Ti3Zr2N5 (R-3m) was studied in DFT-PBEsol (remark: doubtful: it includes the strain energy of another functional's geometry), where its formation energy per atom equals -1.9 eV/atom. Within DFT-PBE, HfSi (P6_3/mmc, no. 194) (external pressure of 3 GPa) is found to have a volumetric strain of -2.583 %. Al3BN4 (P-43m, no. 215) was studied in r²SCAN+D4 (remark: without LO-TO splitting), where its highest Γ-point phonon frequency equals 791 cm-1. Within DFT-PBE, Pt3NiSi4 (Pm, no. 6) ((001) in-plane biaxial strain of -1.5%) is found to have a lattice constant a of 5.421 Å, a lattice parameter b of 3.517 Å, a unit cell dimension c of 6.036 Å, a density ρ of 10.91 g/cc, a ⟨dNN⟩ of 2.387 Å and a minimum first-shell distance around Ni of 2.359 Å. Within MACE-MPA-0 (machine-learned potential), rhombohedral perovskite KNbO3 is found to have a stiffness matrix element C44 of 25.93 GPa, a Hill-averaged Poisson ratio of 0.360, a vL (polycrystal) of 5.553 km s⁻¹, a shear sound speed (polycrystalline) of 2.594 km s⁻¹ and a Debye temperature from elastic constants of 363.2 K. Within DFT-PBEsol, PtIn2 (Fm-3m) (at 1 GPa) is found to have a wavenumber of the lowest-lying optical phonon at the Brillouin zone centre (negative if imaginary) of 141.3 cm-1. Within WC, Pb2ZrTiO6 (P4/mmm) (remark: doubtful) is found to have an average electron effective mass of 0.77 m_0. LiTaO3 (R-3c, no. 167) was studied in MACE-MPA-0 (machine-learned potential) (remark: without LO-TO splitting), where its highest Γ-point phonon frequency equals 899 cm-1. Er3Co3Bi4 (I-43d, no. 220) was studied in DFT-PBE, where its volume equals 23 A^3/atom. ordered Ga0.5Al0.5Bi (P3m1, no. 156) was studied in DFT-PBE, where its wavenumber of the lowest-lying optical phonon at the Brillouin zone centre (negative if imaginary) equals 26.17 cm-1. Ir2Pd (I4/mmm, no. 139) ((001) in-plane biaxial strain of +0.8%) was studied in SCAN, where its electronic density of states near the Fermi level (within about 0.2 eV) equals 1.085 states/eV per atom, its average vF equals 4.469 10⁵ m/s, its strain-induced change in total energy equals 2.605 meV per atom and its direction-averaged in-plane stress σip (positive for tension) equals 3.773 GPa. ordered Cd0.125Zn0.875S (P3m1, no. 156) (shear strain of +5.4% between the [0001] and [1-100] directions) was studied in DFT-PBE, where its static k value equals 10. Within DFT-PBE, Co2PdNiP2 (P-62m, no. 189) is found to have a calculated electronic band gap of 0.0 eV. Cu was studied in DFT (LDA), where its density ρ equals 9.688 g/cc, its ⟨dNN⟩ equals 2.488 Å, its lattice constant a equals 3.519 Å and its average Cu-site bond length (12 nearest neighbors) equals 2.488 Å. Experimentally, it has a density of 8960 kg/m³ (at STP) and a = 3.615 Å (ccp). LiLaBi2 (P4/nmm, no. 129) (uniaxial strain ∥ [110]: +1.5%, transverse dimensions constant) was studied in rSCAN (remark: doubtful), where its electronic density of states near the Fermi level (within about 0.2 eV) equals 0.241 states/eV per atom. alpha-quartz SiO2 (P3_121, no. 152) ((0001) in-plane biaxial strain of +2.25%) was studied in GW (G0W0 from PBE), where its calculated direct gap Eg,dir equals 9.122 eV. When unstrained SiO2 (P42/mnm) is measured, the optical gap is 8.75 eV (single crystal, 290 K, optical absorption threshold).